{"compound": "monoclinic PbWO4", "space_group": "Cc", "measured": "PbWO4 (I41/a): volume = 14.87 Å³/atom (1 K, diffraction)", "method": "hybrid DFT (HSE06)", "V/N [Å³ per atom]": 14.3}